r2SCAN+D3(BJ) gives InAl₅N₆ (P31m) a formation energy of -1.40 eV/atom.

HSE06 hybrid DFT predicts that TiVMoPt (F4̄3m) (remark: doubtful: it includes the strain energy of another functional's geometry) has a formation energy of -0.49 eV/atom.

PET-MAD-S 1.6 (machine-learned potential) predicts that BaAu₂GeTe₄ (I222) (remark: doubtful: it relaxed to a cell whose proportions differ from the given one's by over 8%) has a formation energy of -0.63 eV/atom.

DFT (PBEsol) predicts that MgHgZn₂S₄ (I4̄2m) has a formation energy of -0.81 eV/atom.

BLYP predicts that Li₆PO₅I (F4̄3m) (remark: doubtful: it includes the strain energy of another functional's geometry) has a formation energy of -2.21 eV/atom.

r2SCAN meta-GGA gives V₂W₃C₅ (Amm2) a formation energy of -0.19 eV/atom.

DFT-LDA predicts that Ga₅N₂PAs₂ (R3m) (remark: doubtful: it includes the strain energy of another functional's geometry) has a formation energy of -0.22 eV/atom.

rMS-RPBEl predicts that ZnPd₂In (P4/mmm) has a formation energy of -0.51 eV/atom.

optB86b-vdW gives Hf₃NbN₃ (R3m) (remark: doubtful: it includes the strain energy of another functional's geometry) a formation energy of -1.46 eV/atom.

DFT (PBEsol) gives YAgSe2 (P-3m1) a formation energy of -1.20 eV/atom.

DFT (PBEsol) gives CaPbSn₂Te₄ (P2/m) a formation energy of -0.63 eV/atom.

PET-OMAD-S (machine-learned potential) predicts that Nb₂WAl (Fm3̄m) has a formation energy of -0.06 eV/atom.

DFT-LDA predicts that Mn3Si (Pm-3n) (remark: doubtful) has a formation energy of -0.34 eV/atom. As measured, Mn3Si (Fm-3m) has a formation enthalpy of -114 kJ/mol (298 K).

DFT (PBEsol) predicts that Cs₂Li₂TiTe₄ (C222) has a formation energy of -0.99 eV/atom.

PET-OMAD-S (machine-learned potential) gives Y₂TiAlC (P4/mmm) a formation energy of -0.44 eV/atom.

r2SCAN-L gives HfZrPtTe6 (P3m1) (remark: doubtful: it includes the strain energy of another functional's geometry) a formation energy of -0.78 eV/atom.

r2SCAN+rVV10 predicts that TaCr₇ (I4/mmm) (remark: doubtful: a missing or small moment may come from starting with too little spin, or none) has a formation energy of 0.27 eV/atom.

rVV10 gives W2SnS5Te (Cm) a formation energy of -0.46 eV/atom.

vdW-DF-cx gives V₂Al (Cmcm) (remark: doubtful: it includes the strain energy of another functional's geometry) a formation energy of -0.14 eV/atom.

r2SCAN+rVV10 predicts that NbV₂Al (I4/mmm) has a formation energy of -0.13 eV/atom.

AM05 gives Ti₅TaAl₂C₄ (P3̄m1) a formation energy of -0.80 eV/atom.

HSE06 hybrid DFT predicts that NiCoGa2 (P4/mmm) has a formation energy of -0.25 eV/atom.

HSE06 hybrid DFT gives Sb₂Se₃ (R3̄c) a formation energy of -0.18 eV/atom. Experimentally, Sb2Se3 (Pnma) has a formation enthalpy of -128 kJ/mol (at 298.15 K, by direct synthesis calorimetry).

TM predicts that Mg₃GeSe₄ (I4̄2m) has a formation energy of -0.86 eV/atom.

r2SCAN+SOC gives FrKAg2Te2 (P-3m1) a formation energy of -0.75 eV/atom.

r2SCAN meta-GGA predicts that Mg₃GeN (Pm3̄m) has a formation energy of -0.55 eV/atom.

rVV10 gives Tl₂Ga₂S₃Te (P3m1) a formation energy of -0.31 eV/atom.

MACE-MPA-0 (machine-learned potential) gives MgZn₈ (I4/mmm) a formation energy of -0.01 eV/atom.

DFT-LDA predicts that zircon-type LuAsO₄ has a formation energy of -2.63 eV/atom.

HSE06 hybrid DFT gives Ba4BiTeSBr (I-4m2) a formation energy of -1.88 eV/atom.

PET-OMat-S (machine-learned potential) gives MgGa₂Se₃Te (P1) a formation energy of -0.70 eV/atom.

vdW-DF-cx predicts that OsGaIn (I4mm) (remark: doubtful: it includes the strain energy of another functional's geometry) has a formation energy of 0.19 eV/atom.